At the DFT-PBEsol level, the point defect Vac_Au× in SrAu₂O₄ [I4₁/a, tetragonal] (28-atom cell) shows a total magnetization of the cell of 3.001 Bohr magnetons and a highest spin magnetic moment among all atomic sites of 0.402 Bohr magnetons.
According to DFT-r2SCAN, a Fe₅Co(010) slab [Cmmm, orthorhombic] (6.0 Å film) (remark: doubtful: it includes the strain energy of another functional's geometry) has a surface energy γ of 2.56 J m⁻².
At the r²SCAN+rVV10 level, the point defect Vac_Cd× in chalcopyrite CdGeAs₂ (32-atom cell, from the pure elements) (remark: doubtful: it includes the strain energy of another functional's geometry) shows an E_form of 2.38 eV.
According to DFT (LDA), ordered TiS₁.₅Te₀.₅ [P3m1, trigonal] has an electronic density of states near the Fermi level (within about 0.4 eV) of 0.648 states/eV per atom.
At the vdW-DF-C09 level, the point defect Vac_O× in α-SnO (32-atom cell, Sn-rich) (remark: doubtful: it includes the strain energy of another functional's geometry) shows an E_form of 1.12 eV.
According to DFT-r2SCAN, the point defect Ge_As in RbKAs₂F₁₂ [P1̄, triclinic] (1 in 4) has a total magnetization of the cell of 1 Bohr magnetons and a highest spin magnetic moment among all atomic sites of 0.154 Bohr magnetons.
According to vdW-DF, the point defect Cuᵢ× in ordered MoS₁.₅Te₀.₅ [P3m1, trigonal] (24-atom cell) (remark: doubtful) has a total magnetization of the cell of 0.006 Bohr magnetons and a highest spin magnetic moment among all atomic sites of 0.002 Bohr magnetons.
According to DFT-PBEsol, a neutral Cd vacancy (site 5 of 6) in Cd3S2Se [Cm] (36-atom cell, from the pure elements) has an E_form of 3.75 eV.
At the PBE+D3(BJ) level, an isolated sheet of SnMoS₂Se₂ [Pm, monoclinic] (2 layers) shows an average nearest-neighbour interatomic distance of 2.482 Å, a thickness between the outermost atoms of 9.044 Å and an average spacing between adjacent layers of 5.821 Å.
According to DFT-PBE, an isolated sheet of GeBi₂Te₄ [R3m, rhombohedral] (1 layer) (remark: doubtful) has an ionization energy of 4.61 eV.
According to HSE06@PBE, a tetragonal rutile SnO₂(100) slab (7.2 Å film) (remark: doubtful: the step to a band edge, which was taken from another method's bands, may not hold here) has a computed bandgap of 2.81 eV. As measured, bulk SnO2 (P42/mnm) has a band gap of 3.6 eV (300 K, optical).
According to DFT-r2SCAN, an ordered CdS₀.₈Se₀.₂(100) slab [Imm2, orthorhombic] (4.2 Å film) has a computed lowest direct band-gap energy E_dir of 2.448 eV.